Computed values

AlMgO₅P in P2₁/c, #14
functional: r²SCAN
shear modulus: 47 GPa
elastic modulus (E): 120 GPa

scandium molybdenum germanide ScMoGe in P-62m, #189
functional: r²SCAN
shear modulus: 72 GPa
elastic modulus (E): 184 GPa

kyawthuite (BiO₄Sb), no spin
functional: r²SCAN
theoretical density: 8.31 g/cc
cohesive energy of the solid: 4.21 eV per atom

titanium niobium carbide Ti₂Nb₃C₅ in Immm, #71
functional: r²SCAN
atomic volume: 10.8 Å3/atom

aluminum tin carbide Al₄SnC₄ in P6₃mc, #186
functional: HSE06
E_f: 0.08 eV per atom

monoclinic Cu₂GeS₃ in Cc, #9, Znᵢ center
functional: the study of a defect (r²SCAN, against HSE06's band edges)
ΔHf of the defect at EF = E_VBM + Eg/2 in its most favorable growth limit: 2.45 eV
midgap interstitial formation energy E_form relative to the elemental phase: 1.08 eV

Fe₅Ni intermetallic in Cmmm, #65
functional: r²SCAN
theoretical density: 8.05 g/cc
E_compound − E_competing phases: 8 meV per atom
cohesive energy of the solid: 4.71 eV per atom
electronic density of states at the Fermi level N(EF): 0.52 per eV per atom

Sr2Mn2O5 in Pbam, (130) surface
functional: r²SCAN
non-dissociative CH₄ adsorption energy with the r2SCAN functional: -0.20 eV

Li2CoAlO4 in C2/m
functional: r²SCAN+rVV10
magnetic moment per atom: 0.00 Bohr magnetons per atom

yttrium zirconium nitride YZr₂N₃ in C2/m, #12, slab: large
functional: RPBE
O adsorption energy (RPBE): -0.935 eV

iron gallium silicide Fe₃Ga₄Si in P-1, #2, (0 1 -1) surface
functional: r²SCAN
remark: perhaps lowered by a distortion
specific surface energy: 1.08 J m⁻²

lead barysilite (O₇Pb₃Si₂)
functional: r²SCAN
atomic volume: 16.2 Å3/atom
lab value: volume 15.90 Å³/atom (diffraction)

scandium zirconium nitride Sc₆Zr₂N in C2/c, #15
functional: r²SCAN
magnetic moment per atom: 0.34 Bohr magnetons per atom

Bi₂ClLuO₄(0 0 1) surface in P4/mmm, #123
functional: HSE06, as a correction to r²SCAN+rVV10
IP (HSE06): 7.32 eV
HSE06 electron affinity: 4.85 eV

Cu2HfGa in P63/mmc
functional: r²SCAN, from the Fermi surface
directionally averaged Drude plasma energy: 4.01 eV

AlCdSbSe(01-18) surface in R3m, #160
functional: r²SCAN+rVV10
specific surface energy: 0.64 J m⁻²

PrMg6Si2 in P4/mmm, (112) surface
functional: r²SCAN
remark: on (112), N next to Mg, H to Si
r²SCAN co-adsorption energy of adjacent NH₃ fragments: -1.11 eV

wolframite NiO₄W(0 1 0) surface
functional: r²SCAN
specific surface energy: 0.78 J m⁻²

lead bismuth telluride Pb₄Bi₂Te₇ in R-3m, #166, V(Te)⁰ center, Te-rich
functional: r²SCAN+rVV10
formation energy: 1.94 eV

PrAg₂Zn₃ intermetallic in P6/mmm, #191, (10-10) surface
functional: RPBE
O adsorption energy (RPBE): -2.08 eV

hexagonal NbSi₂
functional: r²SCAN+rVV10
atomic volume: 14.5 Å3/atom
lab value: volume 14.60 Å³/atom (diffraction)

lanthanum copper antimonide LaCu₂Sb₂ in P4/nmm, #129
functional: r²SCAN+rVV10
magnetic moment per atom: 0.00 Bohr magnetons per atom

monoclinic InO₄V in C2/m, #12
functional: PBEsol
atomic volume: 13.8 Å3/atom
lab value: InO4V (Cmcm): volume 13.53 Å³/atom (diffraction)

M'-type LuO₄Ta
functional: r²SCAN
E_f: -3.52 eV per atom